Simulation summary

Task: estimate the DFT-r2SCAN result for NbSiC₂ (space group P3m1).
Answer: E_form 0.0 eV/atom

Task: estimate the PET-OMat-S (machine-learned potential) result for ordered Zr₀.₅Ti₀.₅N (space group P4/mmm).
Answer: E_form -1.7 eV/atom

Q: What does DFT-PBE give for WFeCo₃Cu₃ (space group P4̄m2) (remark: doubtful: it includes the strain energy of another functional's geometry)?
A: The E_form is 0.2 eV/atom.

Q: What does r2SCAN+rVV10 give for ordered Mg₀.₅Cd₀.₅Te (space group I4̄2d)?
A: The E_form is -0.8 eV/atom.

Q: What does PET-OMAD-S (machine-learned potential) give for ordered PtS₁.₅Se₀.₅ (space group P3m1) (remark: doubtful: it includes the strain energy of another functional's geometry)?
A: The E_form is -0.4 eV/atom.

Task: estimate the DFT-PBE result for ordered Sn₀.₃₇₅Ge₀.₃₇₅Si₀.₂₅ (space group P3m1).
Answer: E_form 0.1 eV/atom

Q: What does TPSS give for D023 HfAl3 (space group I4/mmm)?
A: The E_form is -0.4 eV/atom.
When it is measured, the formation enthalpy is -148 kJ/mol (powder, 300 K, high-temperature direct drop calorimetry).

Q: What does PBE+U give for MgNiHfO₄ (space group P4₁22)?
A: The E_form is -2.9 eV/atom.

Task: estimate the DFT-PBE result for YSc₂N₃ (space group C2/m) (C2/m site ordering, fraction of unlike pairs = 50%).
Answer: E_form -1.8 eV/atom

Q: What does PBE+D3(BJ)-ATM give for ordered Zr₀.₅Hf₀.₅O₂ (space group P4/mmm)?
A: The E_form is -3.4 eV/atom.

Q: What does DFT-r2SCAN give for KBiHf₂O₆ (space group C2/m) (remark: doubtful: it includes the strain energy of another functional's geometry)?
A: The E_form is -2.7 eV/atom.

Task: estimate the vdW-DF-cx result for PbSnTe₂ (space group P4/mmm).
Answer: E_form -0.4 eV/atom

Task: estimate the SevenNet-l3i5 (machine-learned potential) result for mercury thiogallate (space group Aem2).
Answer: E_form -0.5 eV/atom

Q: What does DFT (LDA) give for ZrReS₄ (space group P6̄m2) (remark: doubtful: it includes the strain energy of another functional's geometry)?
A: The E_form is -1.0 eV/atom.

Task: estimate the WC result for CoZn (space group P6/mmm) (ferromagnetically ordered) (remark: doubtful: it includes the strain energy of another functional's geometry).
Answer: E_form 0.1 eV/atom

Task: estimate the SevenNet-l3i5 (machine-learned potential) result for ScGe₂SbSe₅ (space group P3m1) (remark: doubtful: it includes the strain energy of another functional's geometry).
Answer: E_form -0.6 eV/atom